Calculated properties

At the hybrid DFT (HSE06) level, a Nb-on-U substitution ($\mathrm{Nb_{U}}$) in tetragonal USiS (P4/nmm, No. 129) (1/8 substitution) shows a total spin magnetic moment of the cell of 14.97 μB and a largest atomic spin magnetic moment of 1.910 μB.
At the PET-OMAD-S (machine-learned potential) level, a neutral Au vacancy in Pd5Au2Ag (Pbam) (32-atom cell, from the pure elements) shows a formation energy E$_{f}$ of 1.78 eV.
According to DFT (PBEsol), a neutral Cu vacancy ($\mathrm{V_{Cu}}$) in hexagonal CuNiCo$_{4}$ (P$\bar{6}$, No. 174) (36-atom host supercell) has a density of states within about 0.4 eV of the Fermi energy of 1.030 states/eV per atom, a spin polarisation of the electronic states near the Fermi level of -66.41 % and a largest atomic spin magnetic moment of 1.752 μB.
At the hybrid DFT (HSE06) level, a (111) film of La6CSb2 (about 12 Å thick (on the ordered crystal's own axes)) shows an electron work function of 2.87 eV.
According to hybrid DFT (HSE06), hexagonal Al$_{9}$Mn$_{2}$Ba (P6/mmm, No. 191) has a density of states within about 0.4 eV of the Fermi energy of 0.247 states/eV per atom, a spin polarisation of the electronic states near the Fermi level of -46.44 % and a largest atomic spin magnetic moment of 2.656 μB.
According to DFT (LDA), monoclinic K$_{2}$HOBr(010) surface (P2$_{1}$/m, No. 11) (slab thickness = 6.3 Å) has a calculated E$_{g}$ of 2.84 eV.
At the vdW-DF3-opt2 level, orthorhombic HfScGe$_{4}$(110) surface (Amm2, No. 38) (slab thickness = 8.0 Å) shows an electron work function of 4.42 eV.
At the DFT (r2SCAN) level, tetragonal CuSr$_{2}$Ge$_{2}$O$_{7}$(100) surface (P$\bar{4}$2$_{1}$m, No. 113) (slab thickness = 8.3 Å) shows a largest atomic spin magnetic moment of 0.576 μB.
According to DFT (r2SCAN), trigonal WAl$_{2}$O$_{6}$(11$\bar{2}$0) surface (P$\bar{3}$1m, No. 162) (slab thickness = 4.8 Å) has an E$_{vac}$ − E$_{VBM}$ of 7.78 eV.
According to PET-OMat-S (machine-learned potential), monoclinic In$_{3}$AlSr$_{4}$ (Pm, No. 6) has a Debye temperature from elastic wave velocities of 177.8 K.
According to hybrid DFT (HSE06), an I-on-Te substitution ($\mathrm{I_{Te}}$) in trigonal Cd$_{2}$SeTe (P3m1, No. 156) (1/9 substitution) (remark: doubtful: it includes the strain energy of another functional's geometry) has a substitutional energy of 0.76 eV.
According to PET-OMat-S (machine-learned potential), YTi6Sn4 (R-3m) has a formation energy per atom of -0.45 eV/atom.
According to PET-OMat-S (machine-learned potential), Ru substituting for Cu in spinel GeCu2O4 (I41/amd) (1 in 8) (remark: doubtful: it relaxed to a cell whose proportions differ from the given one's by over 8%) has a substitutional energy of 0.96 eV.
At the rVV10 level, a nanosheet of monoclinic thiodithiazyl dichloride (N$_{2}$S$_{3}$Cl$_{2}$) (P2$_{1}$, No. 4) (2L) shows a hole effective mass m$_{h}$* harmonically averaged over directions of 2.004 m_0.
According to hybrid DFT (HSE06), monoclinic Ti$_{2}$Se(100) surface (C2/m, No. 12) (slab thickness = 13.7 Å) has a density of states within about 0.2 eV of the Fermi energy of 0.494 states/eV per atom.
According to DFT (LDA), a N-on-O substitution ($\mathrm{N_{O}}$) (next to 2 Ta) in tetragonal RuTaBa$_{2}$O$_{6}$ (P4/mmm, No. 123) (1/24 substitution) has a density of states within about 0.4 eV of the Fermi energy of 0.344 states/eV per atom, a total spin magnetic moment of the cell of 0.001 μB and a largest atomic spin magnetic moment of 0.000 μB.
At the hybrid DFT (HSE06) level, a film with its surfaces parallel to the (10$\bar{1}$0) planes of Ag$_{6}$LaSr$_{2}$ (~14 Å slab cut parallel to the {11-20} planes of the hexagonal parent structure) shows a calculated E$_{g}$ of 0.00 eV.
At the DFT (PBEsol) level, monoclinic In$_{2}$ZnSe$_{3}$S (Cm, No. 8) shows a formation energy per atom of -0.58 eV/atom.
At the hybrid DFT (HSE06) level, the (001) surface of K2CdGeSe4 (I-42m) (10.2 Å film) shows an E$_{vac}$ − E$_{VBM}$ of 5.69 eV.
At the r2SCAN+D3(BJ) level, sodium at the scandium position (15-fold site) in Sc₅Ge₃ (P6₃/mcm) (on 1 of 20 sublattice sites) shows a substitutional energy of 1.99 eV.
At the DFT (PBEsol) level, cubic SnTlCaNa (F$\bar{4}$3m, No. 216) shows an average volume per atom of 26.9 Å³/atom.
According to DFT (LDA), a (0001) film of Ir4Co (about 11 Å thick ({111} on the underlying cubic axes), with Pt for the outermost Ir) has an electron work function of 5.97 eV.
At the r2SCAN+rVV10 level, Fe substituting for Si in high-pressure clinoenstatite (MgSiO3) (C2/c) (12.5% Fe) shows a calculated gap between the highest occupied and lowest unoccupied levels of 0.967 eV.
According to PBEsol+SOC, trigonal rubidium iron molybdate (RbFeMo$_{2}$O$_{8}$) (P$\bar{3}$, No. 147) (remark: not the ground state) has a largest atomic spin magnetic moment of 3.969 μB and a largest orbital moment magnitude on any atom of 0.014 μB. Experiment gives it an ordered moment of 3.9 μB (for Fe).
According to DFT (PBEsol), orthorhombic PdV(110) surface (Pnma, No. 62) (slab thickness = 9.8 Å) (remark: doubtful) has a net magnetization of 0.10 μ_B/atom.
According to DFT (PBEsol), a neutral In vacancy ($\mathrm{V_{In}}$) (site 2 of 2) in tetragonal Ga$_{5}$In$_{3}$Sb$_{8}$ (P$\bar{4}$m2, No. 115) (32-atom cell, μ$_{i}$ = μ$_{i}$(pure element)) (remark: doubtful) has a formation energy E$_{f}$ of 1.44 eV.
At the DFT (r2SCAN) level, a neutral Ga-on-Mo antisite in MoNi9Ga2 (P4/mmm) (48-atom cell, from the pure elements) shows a formation energy E$_{f}$ of -1.08 eV.
According to hybrid DFT (HSE06), Na substituting for Zr (8-fold site) in ZrNiCuAl (P-6m2) (1 in 8) (remark: doubtful: it includes the strain energy of another functional's geometry) has a substitutional energy of 2.51 eV.
At the DFT (LDA) level, neutral Ge on the Pt site ($\mathrm{Ge_{Pt}}$) in cubic GaPtGe (F$\bar{4}$3m, No. 216) (24-atom host supercell) shows a density of states within about 0.4 eV of the Fermi energy of 0.327 states/eV per atom.
At the vdW-DF3-opt2 level, orthorhombic NiLaGe$_{2}$ (Pnma, No. 62) shows a density of states within about 0.4 eV of the Fermi energy of 0.433 states/eV per atom.
According to hybrid DFT (HSE06), monoclinic InMgCsAs$_{2}$(010) surface (C2/m, No. 12) (slab thickness = 4.4 Å) has an E$_{vac}$ − E$_{VBM}$ of 4.36 eV.
At the PET-MAD-S 1.6 (machine-learned potential) level, hexagonal GaAu(10$\bar{1}$0) surface (P6$_{3}$/mmc, No. 194) (slab thickness = 10.0 Å) shows a surface formation energy of 0.68 J m-2.